Computed values

Formula & Symmetry & System & Functional & Remark & Result & experiment \\
\hline
lutetium pyrosilicate & C2/m & - & HSE06 & - & calculated band gap 6.54 eV & optical gap 7.15 eV (10 K, exciton peak in synchrotron VUV luminescence excitation) \\
MgRhAl & I4mm & (001) surface & PBEsol & - & surface energy 0.94 J/m2 & - \\
LiCa$_{2}$Mg$_{2}$AlN$_{4}$ & C2/m & - & r2SCAN & - & calculated least direct gap 2.37 eV & - \\
Li$_{5}$CuO$_{4}$ & C2/m & - & r2SCAN & - & formation energy -1.73 eV/atom & - \\
Ga$_{15}$PbSnSb$_{15}$ & Cm & (110) facet & r2SCAN & - & surface energy 0.56 J/m2 & - \\
Na$_{7}$Bi$_{2}$Nb$_{5}$O$_{21}$ & R3 & (10-11) facet & r2SCAN & may be polar & surface energy 1.06 J/m2 & - \\
Ga4RhN5 & P-4m2 & - & r2SCAN & - & magnetic moment 0.00 μB/atom & - \\
Sc$_{2}$HfO$_{5}$ & P-1 & - & r2SCAN & - & calculated band gap 4.51 eV & - \\
MoBe2 & Fd-3m & (211) surface & PBEsol & - & surface energy 3.41 J/m2 & - \\
Ti$_{4}$Ge$_{2}$C$_{3}$ & R-3m & (0001) facet & r2SCAN & - & work function 5.55 eV & - \\
AgBiO3 & Pn-3 & - & r2SCAN & - & volume 15.3 Å³/atom & AgBiO3 (R-3): volume 14.81 Å³/atom (diffraction) \\
PbY$_{2}$O$_{5}$ & Pnma & - & r2SCAN & - & bulk modulus 145 GPa & - \\